vdW-DF2 run on monoclinic Cd3Zn2S3Te2 (Cm), (010) surface, 8.3 Å film finished: VBM depth below vacuum = 5.95 eV
HISS run on alpha-Ga2O3 (R-3c), (11-20) surface, 5.0 Å film finished: VBM depth below vacuum = 8.66 eV
DFT (LDA) run on orthorhombic SrN6 (Fddd), (010) surface, 14.4 Å film finished: VBM depth below vacuum = 5.97 eV
DFT (r2SCAN) run on ZrS2 (P21/m), (100) surface, 9.6 Å film finished: VBM depth below vacuum = 6.27 eV; vs lab value: ZrS2 (P-3m1): ionisation energy 6.9 eV (single crystal, (001) face, photoemission threshold)
rev-vdW-DF2 run on tolbachite (copper dichloride), atomically thin sheet, 1 layer finished: VBM depth below vacuum = 6.71 eV
HSE12s run on hexagonal LaSF (lanthanum sulfofluoride) (P-6m2), (11-20) surface, 8.2 Å film finished: VBM depth below vacuum = 6.00 eV
hybrid DFT (HSE06) run on MgTi3O6, slab model of the (11-20) surface, about 8 Å thick (on the ordered crystal's own axes), with N for the outermost O finished: VBM depth below vacuum = 6.72 eV
HSE03 run on Sn4GeSe10 (C2/m), sheet, 1 layer finished: VBM depth below vacuum = 6.34 eV
LAK run on trigonal NaIrS2 (P-3m1), (11-20) surface, 9.1 Å film finished: VBM depth below vacuum = 4.67 eV
optB88-vdW run on rhombohedral MgLuAlO4 (R3m), (11-20) surface, 6.7 Å film finished: VBM depth below vacuum = 5.70 eV
DFT (r2SCAN) run on orthorhombic BaAg2VS4 (I222), (010) surface, 7.0 Å film finished: VBM depth below vacuum = 4.96 eV
MS0 run on Pb4S3Se (P21/m), (100) surface, 7.9 Å film finished: VBM depth below vacuum = 4.72 eV